{"compound": "Al2AsGaP2", "space_group": "No. 107", "system": "+0.5% biaxial strain in the (110) plane", "method": "MS-PBEl", "atomic volume [A^3/atom]": 17}
{"compound": "Nb-Rh-Co compound Nb2RhCo3", "space_group": "No. 166", "method": "PBEsol", "atomic volume [A^3/atom]": 13}
{"compound": "Cd3Se2Sn2Te3", "space_group": "No. 12", "method": "LDA", "atomic volume [A^3/atom]": 26}
{"compound": "cubic sodium thioantimonate", "method": "PBEsol", "atomic volume [A^3/atom]": 22, "measured": "Na3SbS4 (P-421c): volume 23.39 Å³/atom (diffraction)"}
{"compound": "tantalum niobium chromium nitride (TaNb2Cr2N5)", "space_group": "No. 44", "system": "at 10 GPa", "method": "PBEsol", "atomic volume [A^3/atom]": 9}
{"compound": "SSb2SeTe", "space_group": "No. 12", "method": "PET-OMat-S+D3(BJ) (machine-learned potential)", "atomic volume [A^3/atom]": 27}
{"compound": "SbSe2", "space_group": "No. 12", "system": "+2% biaxial strain in the (001) plane", "method": "r2SCAN+D3(BJ)", "atomic volume [A^3/atom]": 29}
{"compound": "strontium palladium boride (SrPd3B)", "space_group": "No. 74", "method": "HISS", "atomic volume [A^3/atom]": 18}
{"compound": "NiTeMoO6", "space_group": "P21212", "method": "rVV10", "remark": "not the ground state", "atomic volume [A^3/atom]": 13}
{"compound": "tantalum sulfide (Ta6S)", "space_group": "No. 2", "method": "SevenNet-l3i5 (machine-learned potential)", "atomic volume [A^3/atom]": 18, "measured": "volume 17.26 Å³/atom (diffraction)"}
{"compound": "BiNaO6SrZr", "space_group": "No. 216", "method": "MS0", "atomic volume [A^3/atom]": 14}
{"compound": "nickel platinum silicide (NiPtSi2)", "space_group": "No. 26", "method": "PBEsol", "atomic volume [A^3/atom]": 13}
{"compound": "Ti2Se3", "space_group": "R-3m", "system": "-1% uniaxial strain along [11-20]", "method": "optB88-vdW", "atomic volume [A^3/atom]": 21}
{"compound": "strontium manganese phosphide (SrMnP)", "space_group": "No. 129", "system": "at 3 GPa", "method": "r2SCAN", "remark": "doubtful", "atomic volume [A^3/atom]": 21}
{"compound": "rubidium silver ruthenium chloride (RbAgRuCl6)", "space_group": "No. 149", "method": "PBEsol", "atomic volume [A^3/atom]": 29}
{"compound": "Cr-Fe-Rh compound CrFe4Rh", "space_group": "No. 216", "system": "+1.5% biaxial strain in the (001) plane", "method": "r2SCAN", "remark": "doubtful", "atomic volume [A^3/atom]": 13}
{"compound": "BGaIn2P4", "space_group": "No. 121", "method": "PBEsol0", "atomic volume [A^3/atom]": 20}
{"compound": "yttrium germanide (Y5Ge3)", "space_group": "No. 193", "system": "at 6 GPa", "method": "PET-OMat-S (machine-learned potential)", "atomic volume [A^3/atom]": 23}
{"compound": "Fr-Cu-Ag-Bi compound Fr3CuAg2Bi2", "space_group": "No. 12", "system": "C2/m order with 67% unlike pairs", "method": "PET-MAD-S 1.6 (machine-learned potential)", "atomic volume [A^3/atom]": 39}
{"compound": "alpha-lead dioxide", "method": "PBEsol", "atomic volume [A^3/atom]": 14, "measured": "volume 13.49 Å³/atom (diffraction)"}
{"compound": "Mn4AlC2As", "space_group": "P-6m2", "system": "no spin", "method": "HSE06", "atomic volume [A^3/atom]": 10}
{"compound": "barium manganese niobium oxide (Ba2MnNbO6)", "space_group": "No. 225", "method": "r2SCAN", "remark": "not the ground state", "atomic volume [A^3/atom]": 13}
{"compound": "C6H5BrN2", "space_group": "P-1", "method": "HSE06+D3(BJ)", "remark": "doubtful: the cell isn't fully relaxed", "atomic volume [A^3/atom]": 12}
{"compound": "BGaK2Se4", "space_group": "No. 40", "method": "PBEsol", "atomic volume [A^3/atom]": 27}
{"compound": "Co-Cu-Al compound Co2Cu4Al", "space_group": "No. 12", "method": "EAM (force field)", "remark": "doubtful: it relaxed to a cell whose proportions differ from the given one's by over 8%", "atomic volume [A^3/atom]": 12}
{"compound": "strontium cadmium phosphide (SrCd2P2)", "space_group": "No. 164", "method": "PBEsol", "atomic volume [A^3/atom]": 23}
{"compound": "Au-Ni-Sn compound Au3NiSn3", "space_group": "No. 148", "method": "HSE06", "atomic volume [A^3/atom]": 20}
{"compound": "hafnium indium oxide (Hf3InO)", "space_group": "No. 63", "method": "r2SCAN", "atomic volume [A^3/atom]": 18}
{"compound": "GeO8Si2Zr", "space_group": "No. 143", "method": "PET-OMAD-S (machine-learned potential)", "atomic volume [A^3/atom]": 19}
{"compound": "hafnium niobium molybdenum sulfide (HfNbMo2S8)", "space_group": "No. 187", "method": "r2SCAN+D3(BJ)", "atomic volume [A^3/atom]": 19}
{"compound": "Co2Ga2IrMn2Pd", "space_group": "No. 115", "system": "+1.2% biaxial strain in the (001) plane", "method": "PET-OMat-S (machine-learned potential)", "atomic volume [A^3/atom]": 13}
{"compound": "lead cadmium tin sulfide (Pb2CdSnS4)", "space_group": "No. 166", "method": "SevenNet-l3i5 (machine-learned potential)", "atomic volume [A^3/atom]": 25}